Computed values

We ran r2SCAN meta-GGA on HfZr2GeO8 (Pmm2) and found that its theoretical electronic band gap is 1.4 eV. We ran SevenNet-0 (machine-learned potential) on rutile TiO2 (P42/mnm) and found that its volume per atom is 11 Å³ per atom. Experiment gives TiO2 (P42/mnm) a volume of 10.41 Å³/atom (diffraction). We ran DFT (PBE) on TbY3Co4Si4 (P4mm) and found that its formation energy per atom is -0.8 eV/atom. We ran PET-OMat-S (machine-learned potential) on ordered Ta0.5Nb0.5Sb (Imm2) and found that its incompressibility is 131 GPa. We ran r2SCAN meta-GGA on BaAl2HfO6 (R32) and found that its theoretical direct band gap is 3.789 eV. When ZnCdIn4O8 (F-43m) is calculated with r2SCAN meta-GGA, the formation energy per atom is -1.7 eV/atom. When HfTa2O6 (I4/mmm) is calculated with MACE-MPA-0 (machine-learned potential) (remark: without LO-TO splitting), the highest-frequency Γ mode without LO–TO splitting is 566 cm⁻¹. We ran LAK on Hf2Mo2C3N (R3m) (remark: doubtful: it includes the strain energy of another functional's geometry) and found that its formation energy per atom is -0.6 eV/atom. We ran r2SCAN meta-GGA on a 2D form of ordered W0.5Mo0.5Se2 (biaxial strain ε_∥ = +1%) and found that its theoretical direct band gap is 1.459 eV. When HfTiIr2Si4 (Pm) is calculated with DFT (PBEsol), the formation energy per atom is -0.6 eV/atom. We ran PET-OMat-S (machine-learned potential) on RuFe (Pm-3m) and found that its volume per atom is 13 Å³ per atom. When HfZrSi2 (P21/c) (+3% uniaxial strain along [001]) is calculated with DFT (PBE), the average DOS within approximately ±0.4 eV of the Fermi level is 0.292 states/eV per atom. When WMoS3Te (P3m1) (biaxially strained by +3% in the (0001) plane) is calculated with PBE+D3(BJ), the strain energy per atom is 25.08 meV/atom and the average in-plane stress (tensile positive) is 6.887 GPa. We ran DFT (PBEsol) on TaTi2C2Si (P3m1) (shear strain of +4.5% between the [1-100] and [11-20] directions) and found that its strain energy per atom is 9.200 meV/atom and its shear stress τ is 5.587 GPa. We ran DFT-LDA on Mn4HgPb (P-6m2) (biaxially strained by -2.4% in the (10-10) plane) and found that its average DOS within approximately ±0.2 eV of the Fermi level is 1.018 states/eV per atom, its spin polarization near the Fermi level is 23.66 % and its largest atomic spin magnetic moment is 3.062 μ_B. When B2AsSb (P-4m2) (biaxially strained by +2% in the (001) plane) is calculated with MACE-MPA-0+D3(BJ) (machine-learned potential) (remark: without LO-TO splitting), the highest-frequency Γ mode without LO–TO splitting is 495 cm⁻¹. We ran GLLB-SC on Li5SbO5 (C2/m) and found that its average electron effective mass is 0.63 m₀. We ran DFT (PBE) on Ta4C (Pm-3m) and found that its density ρ is 15.06 g/cm3, its avg. NN distance r_NN is 2.344 Å, its lattice constant a is 4.329 Å and its d_avg (Ta site to first-shell neighbours) is 2.762 Å. We ran PET-OMat-S (machine-learned potential) on CuCd (Pm-3m) (biaxially strained by +1% in the (001) plane) and found that its strain energy per atom is 0.386 meV/atom and its average in-plane stress (tensile positive) is 0.396 GPa. When ordered W0.5Mo0.5O3 (Pm) is calculated with revPBE (remark: doubtful), the average electron effective mass is 0.84 m₀. We ran DFT-LDA on Ag6SiSb (Pmm2) and found that its average DOS within approximately ±0.2 eV of the Fermi level is 0.251 states/eV per atom. When Al2NP (R3m) (ε_[1-100] = +0.5%, uniaxial) is calculated with PET-OMAD-S (machine-learned potential), the volume per atom is 15 Å³ per atom. We ran DFT-LDA on Ga2AlN3 (R3) and found that its directionally averaged hole effective mass (harmonic mean) is 0.529 m₀. When AlPO4 (I-4) (ε_[110] = -1.2%, uniaxial) is calculated with revPBE, the directionally averaged hole effective mass (harmonic mean) is 4.307 m₀. When a sheet of GaTe (+2.4% biaxial strain in its plane) is calculated with r2SCAN meta-GGA, the lowest Γ-point phonon frequency excluding acoustic modes (imaginary reported as negative) is 46.53 cm⁻¹. We ran SevenNet-0 (machine-learned potential) on TiMoSi (P-62m) and found that its lowest Γ-point phonon frequency excluding acoustic modes (imaginary reported as negative) is 100.2 cm⁻¹. We ran DFT (PBE) on MnInGaO4 (R3m) (remark: not the ground state) and found that its density ρ is 5.756 g/cm3, its avg. NN distance r_NN is 2.030 Å, its lattice constant a is 3.389 Å, its lattice parameter c is 26.40 Å and its average Mn-site bond length (5 nearest neighbors) is 2.155 Å. When PtCu3 (Pmmm) is calculated with DFT (PBE), the volume per atom is 13 Å³ per atom. We ran PBE+D3(BJ) on CdI2-type SnSe2 (biaxially strained by +2% in the (0001) plane) and found that its volume per atom is 26 Å³ per atom. Experiment gives unstrained SnSe2 (P-3m1) a volume of 25.74 Å³/atom (diffraction). When NaBiNb2O6 (P4mm) is calculated with MACE-MPA-0 (machine-learned potential), the lowest Γ-point phonon frequency excluding acoustic modes (imaginary reported as negative) is 33.90 cm⁻¹. We ran RPBE on MgCdZn2O4 (P3m1) (P3m1 order with 30% unlike pairs) (remark: doubtful: it includes the strain energy of another functional's geometry) and found that its total energy with respect to the P3m1 configuration with 20% unlike-atom pairs is -5.563 meV/atom. We ran DFT (PBEsol) on orthorhombic PtSi (Pnma) (+3% biaxial strain in the (100) plane, other dimensions held) and found that its avg. NN distance r_NN is 2.431 Å, its distance from platinum to the closest atom in its first coordination shell is 2.431 Å and its distance from Pt to its farthest first-shell neighbor is 3.015 Å.